{"compound": "rhombohedral HgInSbTe", "space_group": "R3m", "method": "DFT-HSE06", "band gap by HSE06 [eV]": 0.19}
{"compound": "orthorhombic TlZnMoO4(OH)", "space_group": "Pnma", "method": "DFT-HSE06", "band gap by HSE06 [eV]": 3.94}
{"compound": "hexagonal KHgAs", "space_group": "P63/mmc", "method": "DFT-HSE06", "band gap by HSE06 [eV]": 0.00, "measured": "band gap 0.14 eV (single crystal, thermal activation fit of resistivity)"}
{"compound": "monoclinic Ti4O7", "space_group": "C2/m", "method": "DFT-HSE06", "band gap by HSE06 [eV]": 0.00, "measured": "Ti4O7 (phase not stated): optical gap 0.25 eV (low-temperature phase, approximate, optical absorption onset)"}
{"compound": "tetragonal Cu2BeGeS4", "space_group": "I-42m", "method": "DFT-HSE06", "band gap by HSE06 [eV]": 1.53}
{"compound": "monoclinic W2O2BrCl3", "space_group": "Cm", "method": "DFT-HSE06", "band gap by HSE06 [eV]": 0.00}
{"compound": "tetragonal Rb2ZrPdAs2", "space_group": "P-4m2", "method": "DFT-HSE06", "band gap by HSE06 [eV]": 0.65}
{"compound": "tetragonal CaAuN", "space_group": "P42/mmc", "method": "DFT-HSE06", "band gap by HSE06 [eV]": 0.49}
{"compound": "orthorhombic NaAg2Sb", "space_group": "Cmcm", "method": "DFT-HSE06", "band gap by HSE06 [eV]": 0.00}
{"compound": "ZnBe(SeCN)4", "space_group": "P21", "method": "DFT-HSE06", "band gap by HSE06 [eV]": 4.42}
{"compound": "orthorhombic MgMnB4", "space_group": "Pbam", "method": "DFT-HSE06", "band gap by HSE06 [eV]": 0.31}
{"compound": "tetragonal Pb2ThO4", "space_group": "I4/mmm", "method": "DFT-HSE06", "band gap by HSE06 [eV]": 2.82}
{"compound": "monoclinic Sr2Ge2SeS3", "space_group": "P21", "method": "DFT-HSE06", "band gap by HSE06 [eV]": 2.24}
{"compound": "triclinic Li2SeCl6", "space_group": "P1", "method": "DFT-HSE06", "band gap by HSE06 [eV]": 3.51}
{"compound": "cubic RaPoO3", "space_group": "Pm-3m", "method": "DFT-HSE06", "band gap by HSE06 [eV]": 0.00}
{"compound": "tetragonal PoCl4", "space_group": "I41/amd", "method": "DFT-HSE06", "band gap by HSE06 [eV]": 2.24}
{"compound": "monoclinic TaO2", "space_group": "P21/c", "method": "DFT-HSE06", "band gap by HSE06 [eV]": 0.91, "measured": "TaO2 (P42/mnm): band gap 0.3 eV (film, spectroscopic ellipsometry)"}
{"compound": "tetragonal Cs2CaPbH6", "space_group": "P4/mmm", "method": "DFT-HSE06", "band gap by HSE06 [eV]": 0.63}
{"compound": "chalcopyrite CuInS2", "space_group": "I-42d", "method": "DFT-HSE06", "band gap by HSE06 [eV]": 1.20, "measured": "band gap 1.53 eV (chalcopyrite, 300 K)"}
{"compound": "rhombohedral Bi2NiFeO6", "space_group": "R3", "method": "DFT-HSE06", "band gap by HSE06 [eV]": 1.49}
{"compound": "rhombohedral CdSbSe", "space_group": "R-3m", "method": "DFT-HSE06", "band gap by HSE06 [eV]": 0.34}